DFT results

Task: estimate the WC result for vanadium sulfide (V5S4) [I4/m].
Answer: DOS within ~0.4 eV of E_F 0.651 states/eV per atom

Q: What does rev-vdW-DF2 give for the (110) face of intermetallic YScIrNi [F-43m] (11.6 Å thin film) (remark: doubtful: it includes the strain energy of another functional's geometry)?
A: The surface energy σ is 1.49 J/m^2.

Task: estimate the r²SCAN result for Zn substituting for Ni (site 3 of 4) in MoNi9Al2 [P4/mmm] (1 in 36).
Answer: substitution energy 0.17 eV

Task: estimate the GGA-PBEsol result for a neutral vacant Rh site in intermetallic LaRhGa6 [P4/mmm] (32-atom host supercell, chemical potentials taken from the elemental phases).
Answer: energy of formation 2.36 eV

Q: What does GGA-PBEsol give for the (100) face of intermetallic Fe3Al4 [I4/mmm] (5.9 Å thin film)?
A: The average nearest-neighbor distance ⟨d_NN⟩ is 2.422 angstrom, the separation of the film's two opposite outermost atomic planes is 5.245 angstrom and the shortest interatomic distance is 2.324 angstrom.

Task: estimate the r²SCAN result for a neutral vacant Pd site (8-fold site) in intermetallic Pd3AgCu2 [P4/mmm] (supercell of 24 atoms) (remark: doubtful).
Answer: DOS within ~0.4 eV of E_F 0.836 states/eV per atom

Q: What does GGA-PBEsol give for a (110) film of PdCu4Zn5 (about 8 Å thick, with Mg for the outermost Zn) (remark: doubtful)?
A: The DOS within ~0.2 eV of E_F is 0.389 states/eV per atom.

Q: What does r2SCAN+D3(BJ) give for the (001) face of calcium nitride fluoride [Fd-3m] (12.3 Å thin film)?
A: The E_vac − E_CBM is 1.30 eV.

Q: What does HSE06 give for yttrium aluminum silicide (YAlSi) [P-62m] (remark: doubtful: it includes the strain energy of another functional's geometry)?
A: The formation energy from the elements is -0.62 eV/atom.

Task: estimate the PET-OMat-S (machine-learned potential) result for Co2Pt [I41/amd].
Answer: volume 12.6 Å3/atom

Measurements on undoped LiO (P63/mmc) find an optical gap of 3.0 eV (powder, 295 K, UV/Vis diffuse reflectance).
Task: estimate the BLYP+U+SOC result for Ge substituting for Li (site 2 of 2) in hexagonal LiO [P63/mmc] (1 in 16).
Answer: calculated largest gap near E_F 2.346 eV and calculated E_LUMO − E_HOMO 0.000 eV

Task: estimate the LDA result for the (10-10) face of cadmium gallium hafnium oxide (CdGa2HfO6) [P-3m1] (8.9 Å thin film).
Answer: IP 6.03 eV

Q: What does HSE06 give for a (100) film of MgPt2In (about 8 Å thick ({110} on the underlying tetragonal axes), with Cd for the outermost In)?
A: The work function φ is 4.11 eV.

Q: What does r2SCAN+rVV10 give for the (010) face of francium rubidium bromide (Fr4RbBr5) [Immm] (10.9 Å thin film)?
A: The calculated lowest direct bandgap is 4.526 eV.

Task: estimate the HSE06 result for intermetallic CoAgCu2 [R3m].
Answer: DOS within ~0.2 eV of E_F 0.312 states/eV per atom, spin polarisation in the vicinity of the Fermi level -27.83 % and largest local magnetic moment (spin contribution) 2.169 μ_B

Task: estimate the GGA-PBEsol result for Au1 Br2 Cl1 K4 [P2/m].
Answer: electron effective mass 0.67 m_e